| Formula | Symmetry | Case | Theory | Remark | Result | lab value |
|---|---|---|---|---|---|---|
| MoSi2-type OsAl₂ | - | (001) plane strained biaxially by +1.6% | PBE | - | out-of-plane strain ε⊥ for the (001) orientation -1.004 % | - |
| Cu2O | R-3m | +1.2% uniaxial strain along [1-100] | PBEsol | without LO-TO splitting | maximum zone-center phonon frequency (no LO-TO splitting) 684 cm^-1 | unstrained Cu2O (cuprite, Pn-3m): highest zone-centre phonon = 605 cm⁻¹ (single crystal, infrared reflectance with Kramers-Kronig transformation) |
| Rb₂PdF₆ | Fm3̄m | (001) plane strained biaxially by -1% | PBEsol | - | energy relative to the unstrained structure 0.422 meV/atom; average in-plane normal stress (+ tensile, − compressive) -0.324 GPa | - |
| MgCrO3 | Pm-3m | - | PBEsol | - | magnetic moment 0.29 μB/atom | - |
| HfGe2TiO8 | C2/m | +2% biaxial strain in the (010) plane | r2SCAN | - | electron band mass 0.53 m₀ | - |
| TiPdSi₂ | Pmc2₁ | - | r2SCAN | - | calculated band gap 0.00 eV | - |
| NaPb | P4/mmm | - | PBEsol | - | density of states within about 0.2 eV of the Fermi energy 0.461 states/eV per atom; average electron speed at the Fermi level 10.46 10⁵ m/s | - |
| Ge2Al2Te5 | P-3m1 | at 1 GPa | SCAN | doubtful | density of states within about 0.2 eV of the Fermi energy 0.121 states/eV per atom | - |